Computed values

According to r²SCAN, intermetallic Ca$_{2}$Ni$_{2}$Ga (#71) has a volume of 19.3 Å³ per atom.
According to r²SCAN, intermetallic Mg$_{8}$RuSn$_{2}$ (#71) has a volume of 21.2 Å³ per atom.
According to r2SCAN+rVV10, La$_{3}$CBi (#62) has a volume of 28.2 Å³ per atom.
At the r2SCAN+U level, NaRa$_{2}$PuO$_{6}$ (sodium radium plutonium oxide) (#225) shows a volume of 16.2 Å³ per atom.
At the r2SCAN+rVV10 level, SBr$_{3}$Cl (#31) shows a volume of 31.7 Å³ per atom.
According to r²SCAN, Y$_{2}$Ta$_{3}$Ge$_{4}$ (yttrium tantalum germanide) (#14) has a volume of 18.6 Å³ per atom.
At the r²SCAN level, AgCuHfSe$_{3}$ (silver copper hafnium selenide) (#63) shows a volume of 20.7 Å³ per atom.
At the r²SCAN level, intermetallic HfTiMnRh (#99) shows a volume of 15.0 Å³ per atom.
According to r2SCAN+U, ZnCrTi(PO$_{4}$)$_{3}$ (#161) has a volume of 11.9 Å³ per atom.
According to r2SCAN+rVV10, C15H14FNO4 (Pc) has a volume of 8.9 Å³ per atom.
At the r2SCAN+rVV10 level, La3SnSb2 (Immm) shows a volume of 34.9 Å³ per atom.
At the r2SCAN+rVV10 level, Al$_{2}$RhC$_{4}$O$_{4}$Cl$_{7}$ (#2) shows a volume of 21.8 Å³ per atom. Experimentally, it has a volume of 23.80 Å³/atom (diffraction).